Experiment gives C5H7N11O6 (P-1) at ambient pressure a volume of 9.97 Å³/atom (150 K, diffraction). C₅H₇N₁₁O₆ (P1̄) (at 2 GPa) was studied in r2SCAN+D3(BJ), where its mean atomic volume equals 8.9 Å^3/atom.

Within r2SCAN, Sc2PdGa2 (Amm2) is found to have a mean atomic volume of 18.1 Å^3/atom.

Within PBEsol, CdGaSbS (R3m) (-1.5% biaxial strain in the (11-20) plane) is found to have a mean atomic volume of 26.2 Å^3/atom.

Ag₃Zn₆Ga₂BO₁₂ (I222) (+2.25% biaxial strain in the (010) plane) was studied in SOGGA11, where its mean atomic volume equals 12.3 Å^3/atom.